When the (100) surface of ordered Cs$_{0.2}$Rb$_{0.8}$I [Immm] (7.8 Å thick film) is calculated with HISS+SOC, the electron affinity χ is 1.57 eV. We ran HSE06 on the (11$\bar{2}$0) surface of Sr-Mg-Pd-Sn compound SrMgPd$_{4}$Sn$_{2}$ [R$\bar{3}$m] (6.8 Å thick film) (remark: doubtful: it includes the strain energy of another functional's geometry) and found that its surface energy σ is 0.92 J/m2. We ran r2SCAN+rVV10 on ordered Hf$_{0.5}$Ti$_{0.5}$IrNi$_{2}$Ge$_{2}$ [I4mm] and found that its volume is 13.8 Å³/atom. When Sn4RuP4 [P1] is calculated with HSE06, the theoretical band-gap energy is 1.35 eV. When a two-dimensional structure of ordered GeSe$_{0.5}$Te$_{0.5}$ [P2$_{1}$/m] (1 monolayer) is calculated with rev-vdW-DF2, the VBM depth below vacuum is 4.48 eV. When MnBiS$_{2}$Br [C2/m] is calculated with PBEsol (remark: not the ground state), the theoretical largest E$_{g}$ near the Fermi energy is 0.330 eV and the theoretical highest occupied to lowest unoccupied eigenvalue gap is 0.330 eV. We ran rev-vdW-DF2 on ordered MoSnSe$_{3.5}$S$_{0.5}$ [Pm] and found that its electronic density of states near the Fermi level (within about 0.4 eV) is 0.457 states/eV per atom and its formation energy referenced to the Pmmn phases of MoSnS$_{4}$ and MoSnSe$_{4}$ is -0.967 meV atom⁻¹. When a neutral Pt vacancy (site 2 of 4) in Nb2CrPt9 [P4/mmm] (24-atom cell, from the pure elements) is calculated with optPBE-vdW (remark: doubtful: it includes the strain energy of another functional's geometry), the ΔE$_{f}$ is 1.55 eV. When the (100) surface of zirconium tin oxide (ZrSnO$_{4}$) [I$\bar{4}$m2] (4.0 Å thick film) is calculated with PBEsol, the electron affinity χ is 4.89 eV. We ran rev-vdW-DF2 on neutral sulfur on the platinum site (S$_{\mathrm{Pt}}$) (site 4 of 4) in ordered PtS$_{0.25}$Se$_{1.25}$Te$_{0.5}$ [P1] (24-site supercell, all Δμ = 0 relative to the elemental phases) (remark: doubtful: it includes the strain energy of another functional's geometry) and found that its ΔE$_{f}$ is 1.74 eV. We ran PBEsol on neutral barium on the gold site (Ba$_{\mathrm{Au}}$) in Ba-Au-Ag compound Ba$_{5}$AuAg$_{4}$ [P4/mmm] (40-atom simulation cell) and found that its electronic density of states near the Fermi level (within about 0.4 eV) is 0.798 states/eV per atom. When the (010) surface of lanthanum ruthenium boride (LaRu$_{2}$B$_{2}$) [Fddd] (9.1 Å thick film) is calculated with r2SCAN, the electron work function is 3.92 eV. We ran AM05 on ordered Ba$_{0.5}$Sr$_{0.5}$Ca$_{2}$PSb [I4mm] and found that its bulk modulus is 27 GPa. When neutral interstitial carbon (C$_{\mathrm{i}}$) in Ta-Nb-Mo compound Ta$_{6}$NbMo [Cmmm] (32-atom simulation cell) is calculated with TM, the electronic density of states near the Fermi level (within about 0.4 eV) is 1.082 states/eV per atom. We ran r2SCAN on ordered In$_{2.5}$Ga$_{0.5}$S$_{4}$ [I$\bar{4}$] and found that its a is 9.114 Å and its c-axis lattice parameter is 7.887 Å. When the (10$\bar{1}$1) surface of cadmium cobalt fluoride (CdCo$_{2}$F$_{6}$) [P$\bar{3}$1m] (13.2 Å thick film) is calculated with BLYP, the magnetization M is 0.67 μB/atom. We ran PBEsol on the Ti-Mn-Ga compound TiMn$_{2}$Ga$_{5}$ [I4/mmm] and found that its lowest optical phonon frequency at Γ (imaginary shown as negative) is 115.5 cm⁻¹. When CsTlSe2 [I4/mcm] is calculated with LDA, the volume is 31.7 Å³/atom. We ran r2SCAN+rVV10 on Bi substituting for Sb in MnSb2O6 [P-31m] (8.33% Bi) and found that its theoretical largest E$_{g}$ near the Fermi energy is 0.452 eV and its theoretical highest occupied to lowest unoccupied eigenvalue gap is 0.452 eV. Experiment gives MnSb2O6 (P321) a band gap of 1.78 eV (nanostructure, photoacoustic spectroscopy). We ran PET-MAD-S 1.6 (machine-learned potential) on the (100) surface of Au-Cu-Zn compound AuCu$_{2}$Zn [I4/mmm] (5.6 Å thick film) and found that its surface energy σ is 1.39 J/m2. We ran PBEsol on neutral platinum on the nickel site (Pt$_{\mathrm{Ni}}$) (site 3 of 4) in Fe-Co-Pt-Ni compound Fe$_{6}$CoPtNi$_{4}$ [Cm] (36-site supercell, all Δμ = 0 relative to the elemental phases) and found that its ΔE$_{f}$ is -0.30 eV. When the Ag-Cu-Al compound Ag$_{2}$CuAl$_{2}$ [Fmmm] is calculated with rVV10, the electronic density of states near the Fermi level (within about 0.4 eV) is 0.356 states/eV per atom. When neutral interstitial hydrogen (H$_{\mathrm{i}}$) in iron nickel arsenide (FeNiAs) [P31m] (27-atom simulation cell) is calculated with r2SCAN (remark: not the ground state), the largest host-atom relaxation distance is 0.441 Å. We ran HSE06 on the (101) surface of Au-Sn compound Au$_{2}$Sn [I4/mmm] (13.6 Å thick film) (remark: doubtful: it includes the strain energy of another functional's geometry) and found that its surface energy σ is 0.66 J/m2.